Simulation summary

* monoclinic VAgCuBaS4 in C2, no. 5: HSE12 magnetic moment 0.1 μB per atom
* orthorhombic B5N3AsP in Amm2, no. 38: GFN1-xTB (tight binding) computed band-gap energy 0.0 eV
* WC-type ZrS, -1% (10-10) biaxial strain: HISS lowest ω_opt(Γ) (< 0 if imaginary) 340.6 cm⁻¹
* Ca2SSe in R-3m, +1.5% uniaxial strain along [0001]: r²SCAN a-axis lattice constant 4.101 angstrom, c 20.49 angstrom, density 3.192 g/cc, average nearest-neighbour interatomic distance 2.902 angstrom, shortest Ca nearest-neighbour distance 2.885 angstrom, longest Ca–neighbour distance in the first coordination sphere 2.954 angstrom
* triclinic Al2Si2S3O3 in P1, no. 1: HISS (remark: doubtful: the cell and its end members may not have kept one structure) enthalpy of mixing ΔH_mix from the P-31m end members AlSiO3 and AlSiS3 125.3 meV per atom
* cubic NiSc in Pm-3m, no. 221: LDA average volume per atom 15 Å³ per atom [experiment: volume 15.94 Å³/atom (diffraction)]
* Heusler Co2MnGa in Fm-3m, +1.6% uniaxial strain along [110]: HSE12 (remark: doubtful) energy difference ΔE with respect to the unstrained lattice 1.466 meV per atom, uniaxial stress σ (positive in tension) 2.461 GPa
* monoclinic In2NiAgAu2 in C2, no. 5, +3% (010) biaxial strain, out-of-plane dimension fixed: r²SCAN (remark: without LO-TO splitting) highest phonon wavenumber at q = 0 (without LO–TO splitting) 182 cm⁻¹
* L12 AgPt3 in Pm-3m, no. 221, +0.8% (001) biaxial strain: LDA average volume per atom 15 Å³ per atom [experiment: unstrained AgPt3 (Pm-3m): volume 14.83 Å³/atom (diffraction)]
* rhombohedral Ga2MgGeO6 in R3, no. 146: WC computed direct band gap 2.852 eV
* Ag3VTe4 in P-43m: HSE06 (remark: without LO-TO splitting) highest phonon wavenumber at q = 0 (without LO–TO splitting) 269 cm⁻¹
* orthorhombic ordered W0.125Mo0.875 in Cmmm, no. 65: vdW-DF2 DOS within ~0.2 eV of EF 0.560 states/eV per atom
* monoclinic PbCdSr4P2As2 in Pm, no. 6: MACE-MPA-0 (machine-learned potential) lowest ω_opt(Γ) (< 0 if imaginary) 30.61 cm⁻¹
* CsSr2O6I in R3: r²SCAN single-crystal elastic constant C44 20.20 GPa, νH 0.345, polycrystalline longitudinal sound velocity 4.353 km/s, polycrystalline transverse sound velocity 2.116 km/s, Debye temperature from elastic constants 270.0 K
* tetragonal GaRh2B2 in I4/mmm, no. 139: r²SCAN-L average volume per atom 11 Å³ per atom
* wurtzite BeO in P6_3mc, no. 186, [0001], [1-100] shear strain component = +5.4%: Tersoff (force field) energy difference ΔE with respect to the unstrained lattice 10.97 meV per atom, shear stress 8.692 GPa
* rhombohedral Cu5W in R32, no. 155: r²SCAN DOS within ~0.2 eV of EF 0.500 states/eV per atom, spin polarization near EF 29.95 %, largest atomic spin magnetic moment 0.698 μB
* monoclinic Al3Se2S2 in C2/m, no. 12: GGA-PBEsol DOS within ~0.4 eV of EF 0.196 states/eV per atom, Hill shear modulus 42.61 GPa, Young's modulus (Voigt–Reuss–Hill average) 105.1 GPa, largest normal-mode wavenumber at the simulation cell's Brillouin-zone center 387.0 cm⁻¹, νH 0.233, polycrystalline longitudinal sound velocity 5.639 km/s
* monoclinic ordered GaSe0.75S0.25 in Cm, no. 8: PET-OMAD-S+D3(BJ) (machine-learned potential) formation energy per atom -0.6 eV/atom
* B19 IrW in Pmma, no. 51, -1.5% (100) biaxial strain: r²SCAN DOS within ~0.2 eV of EF 0.569 states/eV per atom, average Fermi velocity 6.266 10⁵ m/s, energy difference ΔE with respect to the unstrained lattice 15.52 meV per atom, direction-averaged in-plane stress σip (positive for tension) -11.78 GPa
* tetragonal CuAgY in I4mm, no. 107: LDA formation energy per atom -0.2 eV/atom
* cubic InCuNiHf in F-43m, no. 216, -3% (001) biaxial strain: GGA-PBEsol DOS within ~0.2 eV of EF 0.423 states/eV per atom, average Fermi velocity 4.103 10⁵ m/s, energy difference ΔE with respect to the unstrained lattice 12.17 meV per atom, direction-averaged in-plane stress σip (positive for tension) -4.474 GPa
* LiRh2Al in Fm-3m: OFR2 computed band-gap energy 0.0 eV
* TaRuBi in F-43m: GGA-PBEsol bulk modulus K 174 GPa
* monoclinic ordered GeS0.5Te1.5 in Cm, no. 8, +1.6% (001) biaxial strain, out-of-plane dimension fixed: r²SCAN+D3(BJ) (remark: doubtful: a control may not isolate what it is meant to, or may not be quite as described) computed direct band gap 0.437 eV
* triclinic Sr2Li2BrCl5 in P1, no. 1, same cell size and shape as Li2Ca2BrCl5: GGA-PBEsol computed band-gap energy 5.0 eV
* orthorhombic Pd2Ba2SiGe5 in Amm2, no. 38, [010], [100] shear strain component = +2.4%: GGA-PBEsol average nearest-neighbour interatomic distance 2.673 angstrom, shortest Pd nearest-neighbour distance 2.464 angstrom, longest Pd–neighbour distance in the first coordination sphere 2.554 angstrom
* Ti2N2Se in P-3m1: mTASK DOS within ~0.2 eV of EF 0.080 states/eV per atom
* orthorhombic Pb2MgS3 in Immm, no. 71: r²SCANh computed direct band gap 2.070 eV
* Mg2ScSn in P4/mmm, +2.4% biaxial strain in the (001) plane, other dimensions held: HSE06 DOS within ~0.2 eV of EF 0.306 states/eV per atom, average Fermi velocity 7.781 10⁵ m/s, energy difference ΔE with respect to the unstrained lattice 12.21 meV per atom, direction-averaged in-plane stress σip (positive for tension) 3.455 GPa
* trigonal Sn2BaTe3 in P-3m1, no. 164: GGA-PBEsol directional harmonic mean hole mass ⟨1/mh*⟩⁻¹ 0.176 m_0, Hill shear modulus 23.23 GPa, Young's modulus (Voigt–Reuss–Hill average) 58.64 GPa, single-crystal elastic constant C11 68.49 GPa, single-crystal elastic constant C12 17.80 GPa
* orthorhombic Cd4SSe2Te in Amm2, no. 38: MS0 computed direct band gap 0.544 eV